Computed values

[r2SCAN+rVV10] akimotoite (magnesium metasilicate) (space group R-3), -1% strain applied along the [0001] axis: energy relative to the unstrained cell = 0.981 meV/atom, uniaxial stress, positive in tension = -3.626 GPa
[DFT-r2SCAN] Li2MgSb (space group P63/mmc): density of states within about 0.2 eV of the Fermi level = 0.386 states/eV per atom
[DFT-PBE] PbGe5Si10 (space group P1) (remark: doubtful: it includes the strain energy of another functional's geometry): energy of formation = 0.10 eV/atom
[DFT-PBEsol] OsFeNi6 (space group C2/m), under biaxial strain of +3% in the (001) plane: calculated band gap = 0.00 eV
[GFN1-xTB (tight binding)] ordered Mo0.25W0.75S2 (space group Imm2), under biaxial strain of +1.6% in the (001) plane: calculated band gap = 1.31 eV; vs measured: Mo0.25W0.75S2 (alloy, P63/mmc): band gap 2.27 eV (1 layer, 300 K, scanning tunnelling spectroscopy)
[SevenNet-l3i5 (machine-learned potential)] RbBiF4 (space group R-3m): elastic constant C44 = 19.23 GPa, Poisson's ratio (Hill average) = 0.310, longitudinal speed of sound in a polycrystal = 3.506 km/s, transverse speed of sound in a polycrystal = 1.840 km/s, elastic Debye temperature = 230.1 K
[EAM (force field)] CoNiCu2 (space group R-3m): shear modulus (Hill average) = 68.00 GPa, Young's modulus (Hill average) = 175.8 GPa, elastic constant C11 = 260.1 GPa, elastic constant C12 = 97.99 GPa, elastic constant C13 = 72.32 GPa, elastic constant C33 = 268.7 GPa
[DFT (LDA)] AlTaCo6 (space group P4/mmm): net moment = 0.17 μB/atom
[DFT-PBE] silver (Ag), -1% strain applied along the [001] axis: density = 10.08 g/cm³, mean distance to the nearest neighbour = 2.922 Å, shortest distance from Ag to its first shell of neighbours = 2.922 Å, longest distance from Ag to its first shell of neighbours = 2.943 Å, mean transverse strain = 0.434 %; vs measured: unstrained Ag (cubic close-packed, Fm-3m): density 10.5 g/cm³
[DFT-PBE] InGaAl2O6 (space group R3), +1.6% biaxial strain parallel to (0001), zero out-of-plane strain: mean electron mass = 0.28 m_e
[DFT-PBEsol] Cs3CdBr5 (space group I4/mcm), on the lattice of Cs3ZnBr5 (remark: doubtful): hole mass (harmonic mean over directions) = 1.999 m_e
[DFT-PBEsol] Ge2Si5 (space group Cm): shortest distance from Si to its first shell of neighbours = 2.347 Å, longest distance from Si to its first shell of neighbours = 2.412 Å